rhombohedral molybdenum disulfide, biaxial ε∥ = -0.75%, (0001) plane
functional: PBE0@PBE
theoretical band gap: 1.92 eV

MoP (molybdenum phosphide) [P63/mmc], +1.5% uniaxial strain parallel to [1-100]
functional: r2SCAN
theoretical band gap: 0.00 eV
experiment: unstrained MoP (P-6m2): band gap 0 eV (a metal, no gap)

YAgS2 [R-3m]
functional: HSE06
theoretical band gap: 3.07 eV

AlLiGe [F-43m]
functional: LDA
theoretical band gap: 0.00 eV

SbSBr (antimony sulfobromide) [Pnma], biaxial ε∥ = +2%, (010) plane
functional: PBEsol
theoretical band gap: 1.62 eV
experiment: unstrained SbSBr (Pnma): band gap 2.22 eV

ordered Sn0.75Ge0.25O2 [Pmmm], sheared by +0.75% between the [001] and [010] axes
functional: mBJ
theoretical band gap: 2.04 eV

CdSO4 [Cmcm]
functional: HSE06
theoretical band gap: 5.04 eV

ordered W0.5Mo0.5O3 [P4cc], biaxial ε∥ = -1%, (110) plane
functional: PBEsol
theoretical band gap: 0.84 eV

W4S3Se5 [P3m1], +3% biaxial strain in the (0001) plane
functional: HSE06@PBE
theoretical band gap: 0.90 eV

ZnK6Se4 [P63mc]
functional: HSE06@PBE
theoretical band gap: 2.55 eV

Ti2CN [Pmmm], P4/mmm atomic arrangement
functional: AM05
theoretical band gap: 0.00 eV

ZnS (zinc sulfide) [P3m1], +0.8% uniaxial strain parallel to [1-100]
functional: PBEsol+D3
theoretical band gap: 2.23 eV
experiment: unstrained ZnS (phase not stated): band gap 3.66 eV (300 K)